DFT results

- dimolybdenum carbide in Pbcn, no. 60: r2SCANh E_form -0.12 eV atom⁻¹ [measured: formation enthalpy -52.3 kJ/mol, or -0.181 eV/atom (orthorhombic, 298 K)]
- Co2Si in Pnma: r²SCAN V/N 10.5 A^3/atom [measured: volume 10.89 Å³/atom (diffraction)]
- ordered In₀.₅Al₀.₅P in I4̄2d, no. 122: r2SCAN0 calculated Eg^dir 3.15 eV [measured: In0.5Al0.5P (zincblende random alloy, F-43m): smallest direct gap 2.6 eV (film, low-temperature optical absorption)]
- RbAg₂SbS₄ in P3₂21, no. 154: PBE E_form -0.40 eV atom⁻¹
- buetschliite (K₂Ca(CO₃)₂): revTPSS, Reuss's bound, as under hydrostatic pressure compression modulus 37 GPa [measured: bulk modulus 46.9 GPa (single crystal, 295 K, single-crystal and powder synchrotron XRD in a diamond anvil cell)]
- 2H-gallium(II) sulfide: revPBE (remark: it relaxed far from the starting structure) unit-cell parameter a 3.663 angstrom, unit-cell parameter c 20.670 angstrom [measured: a = 3.57, c = 15.4 Å (hexagonal)]
- tetragonal bismuth oxybromide: optB88-vdW E_form -1.26 eV atom⁻¹ [measured: formation enthalpy -1.03 eV/atom]
- C16 Zr₂Ni: RPBE total magnetic moment per atom 0.00 μB per atom
- bismuth zinc oxyborate in Pba2, no. 32: vdW-DF3-opt2 stiffness matrix element C33 172 GPa, stiffness matrix element C44 56.7 GPa, stiffness matrix element C66 45.6 GPa
- pyrite-type osmium disulfide: HSE06, corrected for spin-orbit coupling E_form -0.52 eV atom⁻¹ [measured: formation enthalpy -147 kJ/mol]
- hcp zinc in P6₃/mmc, no. 194: RPBE shear modulus (isotropic average) 33.8 GPa, aggregate Young's modulus 84.1 GPa, orientation-averaged Poisson's ratio 0.245, stiffness matrix element C11 151 GPa, stiffness matrix element C12 37.2 GPa, stiffness matrix element C13 38.1 GPa [measured: shear modulus 36 GPa (hcp, polycrystal), Young's modulus 104.5 GPa (298 K, commercial purity), Poisson's ratio 0.25 (rolled), C11 161 GPa (hcp, single crystal, 298 K), C12 34.2 GPa (hcp, single crystal, 298 K), C13 51.7 GPa (single crystal)]
- monoclinic lanthanum vanadate: revPBE+D3 (remark: without LO-TO splitting) highest-frequency Γ mode without LO–TO splitting 874 1/cm [measured: highest zone-centre phonon 882 cm⁻¹ (single crystal, polarized Raman)]
- α-molybdenum trioxide: PBE (remark: it relaxed far from the starting structure; the highest of several in any direction) zone-center LO phonon frequency 1024 1/cm
- Sr₄V₂O₄(Se₂O₅)(SeO₃)₄ in Fdd2, no. 43: BLYP (remark: it relaxed far from the starting structure) E_form -1.82 eV atom⁻¹
- titanium tetrachloride in P2₁/c, no. 14: SCAN E_form -1.85 eV atom⁻¹
- silicon: r²SCAN shear modulus (isotropic average) 69.2 GPa, aggregate Young's modulus 168 GPa, orientation-averaged Poisson's ratio 0.212, stiffness matrix element C11 169 GPa, stiffness matrix element C12 61.6 GPa, stiffness matrix element C13 61.6 GPa [measured: shear modulus 68.1 GPa (isotropic-solid value), Young's modulus 170 GPa, Poisson's ratio 0.28 (298 K), C11 165.7 GPa (diamond cubic, single crystal, 300 K, picosecond acoustics phonon imaging), C12 64 GPa (cubic, single crystal, 298 K, adiabatic), C13 63.9 GPa (single crystal, literature standard; sample axes, axes 1 and 2 not cube axes)]
- indium(III) chloride in C2/m, no. 12: r2SCAN0 V/N 27.9 A^3/atom
- inverse spinel magnesium indium sulfide in Imma, no. 74: PBEsol E_form -0.85 eV atom⁻¹
- C15 ZrZn₂: r2SCAN+rVV10 cohesive energy per atom 3.50 eV atom⁻¹
- rock salt lead sulfide, lattice parameters and atomic positions from r2SCAN+rVV10: G₀W₀@r2SCAN calculated VBM–CBM gap 0.92 eV [measured: band gap 0.42 eV (NaCl type)]
- zinc-blende CdSe in F-43m: LDA calculated Eg^dir 0.41 eV [measured: band gap 1.7 eV (sphalerite, 300 K, direct)]
- BaGd₂ZnO₅ in Pnma, no. 62: HSE06+D3 calculated VBM–CBM gap 4.60 eV
- TbN in Fm-3m: PBEsol unit-cell parameter a 4.890 angstrom [measured: a = 4.933 Å (NaCl type)]
- B20 PtAl in P2₁3, no. 198: rev-vdW-DF2 E_form -1.05 eV atom⁻¹ [measured: formation enthalpy -47.95 kcal/mol (298 K)]